DFT results

According to DFT-r2SCAN, Ba2LaReO6 (space group P-1) has a calculated E_g of 0.00 eV.

At the G0W0 with spin-orbit coupling level, K2ZnSe2 (space group Ibam) shows a calculated E_g of 3.91 eV. Measurements on K2ZnSe2 (Ibam) find a band gap of 3.4 eV (powder, diffuse reflectance).

According to r2SCAN+rVV10, PaOF3 (space group R-3c) has a calculated E_g of 3.58 eV.

At the DFT-HSE06 level, U2CaSrO8 (space group R-3m) shows a calculated E_g of 3.65 eV.

According to DFT-HSE06, Bi2VSbO14Se2 (space group P-31c) has a calculated E_g of 1.84 eV.

According to HSEsol, InAg4Na19Ge8Se28 (space group P-1) has a calculated E_g of 1.65 eV.

At the DFT-r2SCAN level, Ba3AgRu2O9 (space group P63/mmc) shows a calculated E_g of 0.00 eV.

According to DFT-HSE06, CsBa2Ac8Al7Ti2Ta2O34 (space group P4/mmm) has a calculated E_g of 3.41 eV.

According to DFT-HSE06, Ga3NdCaO7 (space group P2_1) (remark: 4f levels left out) has a calculated E_g of 4.94 eV.

According to DFT-HSE06, HfPb3O8 (space group P2) has a calculated E_g of 1.85 eV.

According to DFT-HSE06, antiperovskite Ba3SnO (space group Pm-3m) has a calculated E_g of 0.00 eV.

According to r2SCANh, Sn16Mg15GeBP31 (space group P1) has a calculated E_g of 1.65 eV.